Computed values

We ran EAM (force field) on Al11 Ta2 Ti3 (#99) (+3.6% uniaxial strain parallel to [100]) and found that its energy difference ΔE with respect to the unstrained lattice is -1.688 meV per atom and its tension-positive uniaxial stress is -1.173 GPa.

We ran PBE+D3(BJ) on 1T-platinum diselenide (#164) (-2% uniaxial strain parallel to [0001]) (remark: without LO-TO splitting) and found that its highest Γ-point phonon frequency is 216 cm^-1.

When NiCr2O4 (Fd-3m) is calculated with PBE (remark: doubtful: it includes the strain energy of another functional's geometry), the formation enthalpy is -1.6 eV per atom. When it is measured, the formation enthalpy is -1375.7 kJ/mol (cubic, 298 K).

We ran HSE06 on a freestanding sheet of Ge1 Se4 Sn1 and found that its electron affinity χ is 5.4 eV.

We ran rev-vdW-DF2 on B31 nickel monosilicide and found that its calculated energy gap is 0.0 eV. When NiSi (Pnma) is measured, the band gap is 0 eV (a metal, no gap).

When TaAl (P-6m2) is calculated with PBE, the calculated density is 9.986 g cm⁻³, the mean nearest-neighbor separation is 2.869 angstrom, the unit-cell parameter a is 2.937 angstrom, the length of lattice vector c is 4.628 angstrom and the mean bond length between the Ta site and its 12 nearest neighbours is 2.903 angstrom.

We ran PBEsol on N2 Ni1 Si1 (#156) and found that its electronic density of states at the Fermi level N(E<sub>F</sub>) is 0.603 states/eV per atom and its mean Fermi speed is 2.551 10⁵ m/s.

When Ba2CdB6O12 (R-3) is calculated with PBE, the calculated smallest valence-to-conduction band gap at the same k-point is 4.651 eV.

We ran GFN1-xTB (tight binding) on As1 Ga2 P1 (#156) (uniaxially strained by +1.6% along [0001], zero transverse strain) and found that its energy difference ΔE with respect to the unstrained lattice is 2.385 meV per atom and its tension-positive uniaxial stress is 2.017 GPa.

When Al1 As2 Ga3 P1 Sb1 (#6) (+0.75% (001) biaxial strain) is calculated with PBEsol, the V/N is 24 Å^3/atom.

When Mg3 S1 Se2 (#36) (+1% (010) biaxial strain) is calculated with PET-OMat-S (machine-learned potential), the V/N is 26 Å^3/atom.

When indium zinc sulfide (#82) is calculated with PET-OMAD-S (machine-learned potential) (remark: without LO-TO splitting), the highest Γ-point phonon frequency is 322 cm^-1.

We ran PBEsol on C1 Ge2 O6 (#5) (strained +4.5% in shear between [010] and [100]) and found that its calculated smallest valence-to-conduction band gap at the same k-point is 3.757 eV.

We ran revPBE on InNiPdSn (P3m1) and found that its V/N is 21 Å^3/atom.

When Cl2 Cr2 O1 S1 (#25) is calculated with r²SCAN+rVV10, the V/N is 18 Å^3/atom.

We ran rev-vdW-DF2 on Cd1 S2 Sn1 (#99) (under 0.5 GPa) (remark: doubtful) and found that its N(E) within ~0.2 eV of E<sub>F</sub> is 0.160 states/eV per atom.